crystal & symmetry & case & theory & κ$_L$ along the c axis at 300 K from the phonon BTE with PBEsol [W/m·K] & expt. \\
\hline
BiLa$_3$O$_6$ & R$\bar{3}$ & temperature: 300 & GGA-PBEsol & 2.38 & - \\
SeTeZn$_2$ & R3m & temperature: 300 & GGA-PBEsol & 10.47 & - \\
BeO$_4$Rh$_2$ & Pnma & temperature: 300 & GGA-PBEsol & 62.71 & - \\
NaZn2GaTe4 & #121 & temperature: 300 & GGA-PBEsol & 0.95 & - \\
stillwellite-type AsBBaO$_5$ & - & temperature: 300 & GGA-PBEsol & 2.58 & - \\
AgAlHg$_2$S$_4$ & I$\bar{4}$ & temperature: 300 & GGA-PBEsol & 0.59 & - \\
sulvanite-type copper vanadium telluride & P$\bar{4}$3m & temperature: 300 & GGA-PBEsol & 6.09 & - \\
Ag$_2$BeSe$_4$Si & I$\bar{4}$ & temperature: 300 & GGA-PBEsol & 0.72 & - \\
Cu2ZnSiTe4 & I-4 & temperature: 300, grain: 50 & GGA-PBEsol & 8.08 & - \\
AgCdCuSe$_4$Si & I$\bar{4}$ & temperature: 300 & GGA-PBEsol & 1.16 & - \\
ceria (CeO$_2$) & Fm$\bar{3}$m & temperature: 300 & GGA-PBEsol & 15.25 & thermal conductivity 10.8 W/(m K) (300 K) \\
Ag2MgSiTe4 & #82 & temperature: 300 & GGA-PBEsol & 0.98 & - \\